GGA-PBEsol predicts that YTaO4 in P-4m2 (on the lattice of InTaO4) (remark: without LO-TO splitting) has a maximum zone-center phonon frequency (no LO-TO splitting) of 660 1/cm. In experiments on unstrained YTaO4 (C2/c), the highest zone-centre phonon is 825 cm⁻¹ (powder, Raman at room temperature).
PET-OMat-S (machine-learned potential) gives Sr2BiTaO6 in Pmm2 (at 2 GPa) an average volume per atom of 16.8 Å3/atom.